A neutral vacancy on the Ti sublattice in Hf1 O8 Ti2 V1 (#65) (supercell size: 24 atoms) was studied in DFT (PBEsol) (remark: doubtful: the average over energy may be far from the value at the Fermi level itself, and can even change the other way), where its mean density of states in a window of roughly ±0.4 eV centred on EF equals 0.341 states/eV per atom.
Within DFT (PBE), the (010) facet of Ga1 In3 Sb4 (#8) (6.9 Å thick) is found to have a γ_surf of 0.38 J/m².
Within PBE+D3(BJ), the (10-10) facet of wurtzite zinc oxide (8.4 Å thick) (remark: doubtful: it includes the strain energy of another functional's geometry) is found to have a γ_surf of 1.18 J/m².
Within PET-OMAD-S (machine-learned potential), Pt3 Rh1 (#221) is found to have a mixing enthalpy (reference states: Rh and Pt, both in space group Fm-3m) of -16.82 meV per atom.
The (001) facet of Ag1 Au2 Sn1 (#63) (9.8 Å thick) was studied in DFT (PBEsol), where its mean nearest-neighbor separation equals 2.889 angstrom, its z_max − z_min of the slab's atomic positions equals 7.368 angstrom and its shortest interatomic distance equals 2.872 angstrom.
Within MACE-MPA-0 (machine-learned potential), W3Mo2Si10 (Fmmm) is found to have a G_Hill of 190.5 GPa, a Hill Young's modulus EH of 467.1 GPa, a Poisson's ratio (Hill) of 0.226, a polycrystalline P-wave velocity of 8.014 km s⁻¹, a shear sound speed (polycrystalline) of 4.767 km s⁻¹ and a Debye temperature from elastic wave velocities of 659.5 K.
Within r2SCAN meta-GGA, As1 Bi1 Ga1 In1 (#156) is found to have a calculated VBM–CBM gap of 0.00 eV.
In experiments on bulk MgTa2O6 (P42/mnm), the band gap is 4.28 eV (absorption edge in optical transmission). The (001) facet of trirutile-type magnesium tantalate (9.2 Å thick) was studied in HSE06@PBE, where its calculated VBM–CBM gap equals 4.59 eV.
Within DFT (PBE), the (11-20) facet of C1 N2 Ti1 W2 (#187) (8.6 Å thick) (remark: doubtful: it includes the strain energy of another functional's geometry) is found to have a γ_surf of 3.27 J/m².
A sheet of Sn4SeS7 was studied in DFT (PBE) (remark: doubtful: it includes the strain energy of another functional's geometry), where its formation enthalpy equals -0.35 eV per atom.
The (010) facet of germanium diselenide (GeSe2) (#43) (15.7 Å thick) was studied in DFT (PBEsol), where its mean nearest-neighbor separation equals 2.381 angstrom, its z_max − z_min of the slab's atomic positions equals 14.65 angstrom and its shortest interatomic distance equals 2.363 angstrom.
A 2D sheet of CdI2-type iron(II) bromide (#164) (2 monolayers) was studied in DFT (PBEsol), where its mean density of states in a window of roughly ±0.2 eV centred on EF equals 0.936 states/eV per atom, its spin polarization P close to the Fermi level equals -100 % and its maximum local spin moment equals 3.545 μB.